r²SCAN gives Co2Ta5O14 [P42/mnm] (remark: the magnetic order is undecided) a maximum atomic magnetic moment μ_max of 2.28 μ_B, a μ0M of 0.24 T, an absolute spin polarisation at the Fermi level of 100 % and an E(lowest non-FM order) − E(FM) of 1 meV per magnetic atom. r²SCAN gives La2 O12 Re1 Sb2 V1 [P21/m] a total magnetic moment per atom of 0.0 μB/atom. r²SCAN predicts that the (11-1) surface of Pd3B [P21/c] has a work function Φ of 4.6 eV. r²SCAN+U+rVV10 gives CuSiO3 [Pmma] a density of 4.16 g cm⁻³ and a signed distance to the hull of all other phases (positive above) of 35 meV atom⁻¹. r²SCAN+rVV10 gives copper indium selenide [C2/c] a cell volume per atom of 25 A^3/atom. Measurements on CuInSe2 (I-42d) find a volume of 24.24 Å³/atom (diffraction). r²SCAN predicts that Re35Cu [P-6m2] (no spin) has a cell volume per atom of 15 A^3/atom. r²SCAN gives Ge1 Sr4 Te2 [I-42d] a r2SCAN-calculated ε_inf of 8.96. r²SCAN gives Al6 C8 Mg3 Si2 [P21/c] a density of 3.06 g cm⁻³, a signed distance to the hull of all other phases (positive above) of 28 meV atom⁻¹ and an E_coh of 5.29 eV per atom. r²SCAN gives Mg3 Mo1 O6 [R-3] a cell volume per atom of 11 A^3/atom. HSE06+D3 gives Cd7 Cl1 H1 O1 S6 Se2 Zn2 [P21/m] a computed VBM–CBM gap of 2.2 eV. r²SCAN predicts that BaZr2Ru3PtAl2 [P4/nmm] has a modulus of rigidity of 42 GPa and a Young's modulus of elasticity of 102 GPa. r²SCAN gives Co2 Ni1 Pt3 [P-3m1] (remark: the magnetic order is undecided) a total magnetic moment per atom of 1.0 μB/atom. the study of doping limits (r²SCAN, against HSE06's band edges) gives Ag1 Al5 S8 [F-43m] a p-type doping limit above the VBM of 0.88 eV, an n-type doping limit below the conduction band minimum of 1.00 eV and a lower of the n-type and p-type doping limits of 0.88 eV. r²SCAN predicts that Al26 B54 Zr1 [P6/mmm] has an enthalpy of formation of -0.1 eV per atom. r²SCAN+rVV10 predicts that a (100) slab of L21 Ru2HfSn has a surface energy of 2.9 J/m². HSE predicts that Gd7 Hf1 O32 Si1 V7 [Fmm2] has an enthalpy of formation of -3.0 eV per atom.